## LiFeS$_2$ (Cm)
r2SCAN meta-GGA results
calculated smallest valence-to-conduction band separation at the same k-point: 0.93 eV

## TiCl$_3$ (P6$_3$22)
DFT (PBE) results
calculated density: 2.85 g cm⁻³
E$_{compound}$ − E$_{competing}$ phases: 122 meV atom⁻¹
cohesion energy: 3.94 eV atom⁻¹
density of states at the Fermi energy: 0.57 per eV per atom
experiment: TiCl3 (phase not stated): density 2.66 g/cm³ (298 K), cohesive energy 3.93 eV per atom (heats of formation)

## Cs2MgCdBr6 (Fm-3m)
r2SCAN+rVV10 results
formation enthalpy: -1.68 eV atom⁻¹

## palmierite-type Sr$_3$(PO$_4$)$_2$
HSE06 hybrid DFT results
calculated bandgap: 7.40 eV

## Mg$_2$Pt$_2$Pb (P4/mbm)
r2SCAN meta-GGA results
magnetic moment per atom: 0.00 μ_B/atom

## montroydite (HgO)
a fit to the RPA's screening (on r2SCAN's bands) results
screening parameter: 1.35 Å⁻¹

## NaCu4Te3 (R3m)
r2SCAN meta-GGA results
formation enthalpy: -0.23 eV atom⁻¹

## CsHgBi (I$\bar{4}$m2), no spin
DFT (PBE) results
calculated density: 5.23 g cm⁻³
cohesion energy: 1.40 eV atom⁻¹

## Li$_6$MgSiH$_4$ (I4/mmm)
r2SCAN meta-GGA results
formation enthalpy: -0.34 eV atom⁻¹

## Fe$_3$CoPt$_2$ (P$\bar{3}$m1)
DFT (PBE) results
formation enthalpy: -0.03 eV atom⁻¹

## FrFeF$_3$ (C2/c)
HSE06 hybrid DFT results
maximum local magnetic moment: 3.44 μ_B
net magnetization: 0.46 T
ferromagnetic stabilization energy relative to the lowest competing magnetic order: 0.0 meV per magnetic atom

## Na$_3$ZnO(PO$_4$) (Pna2$_1$)
r2SCAN meta-GGA results
calculated bandgap: 3.38 eV

## NaScTe$_2$ (R$\bar{3}$m)
r2SCAN+rVV10 results
calculated density: 4.72 g cm⁻³
cohesion energy: 4.00 eV atom⁻¹

## Mg$_2$Ti$_2$C (P$\bar{3}$m1)
r2SCAN meta-GGA results
magnetic moment per atom: 0.00 μ_B/atom

## Ba(OH)$_2$ (P6$_3$mc)
r2SCAN+rVV10 results
volume: 12.8 Å3/atom
experiment: Ba(OH)2 (P21/c): volume 12.54 Å³/atom (295 K, diffraction)

## AgCu$_2$NbSe$_4$ (I$\bar{4}$2m)
vdW-DF-cx results
formation enthalpy: -0.37 eV atom⁻¹